Within r²SCAN+rVV10, K2LiRhCl6 (space group P-3m1) is found to have an E_f of -1.74 eV atom⁻¹.

Within r2SCAN meta-GGA, CsCo2In9 (space group P6/mmm) is found to have a cell volume per atom of 24.0 Å3/atom.

Fe2VF6 (space group C2/m) was studied in r²SCAN+U, where its cell volume per atom equals 12.1 Å3/atom.

GdPt4Pb (space group F-43m) was studied in r2SCAN meta-GGA, where its cell volume per atom equals 18.8 Å3/atom.

Within DFT (PBE), cadmium telluride (space group P4/nmm) is found to have a cell volume per atom of 35.9 Å3/atom. Experiment gives CdTe (F-43m) a volume of 34.01 Å³/atom (diffraction).

Within r2SCAN meta-GGA, Rh3Tl (space group Pm-3m) is found to have a cell volume per atom of 15.5 Å3/atom.

TcMnP (space group Pnma) was studied in r2SCAN meta-GGA, where its D_calc equals 7.31 g/cm³, its signed distance to the hull of all other phases (positive above) equals -58 meV atom⁻¹, its E_coh per atom equals 4.87 eV atom⁻¹ and its N(E_F) equals 0.35 per eV per atom.

BaSr5O6 (space group P4/mmm) was studied in r2SCAN meta-GGA, where its D_calc equals 5.18 g/cm³, its signed distance to the hull of all other phases (positive above) equals 23 meV atom⁻¹ and its E_coh per atom equals 5.25 eV atom⁻¹.

NaPaF6 (space group P42/m) was studied in r²SCAN+rVV10, where its E_f equals -3.87 eV atom⁻¹.

Within DFT (PBE), Ba2LaInSe3S2 (space group Cmc21) is found to have a D_calc of 5.01 g/cm³, a signed distance to the hull of all other phases (positive above) of 15 meV atom⁻¹ and an E_coh per atom of 4.41 eV atom⁻¹.

Ba3NiSb6 (space group C2/m) was studied in r2SCAN meta-GGA, where its total magnetic moment per atom equals 0.00 μB/atom.

Ga3Al2As3Te3 (space group P31m) was studied in HSE06 hybrid DFT, where its calculated minimum direct band gap equals 1.27 eV.